NdAu2Si2 (I4/mmm): theory against experiment

Volume: calculated: DFT-r2SCAN 19.01 Å³/atom | lab: 18.63 Å³/atom (diffraction)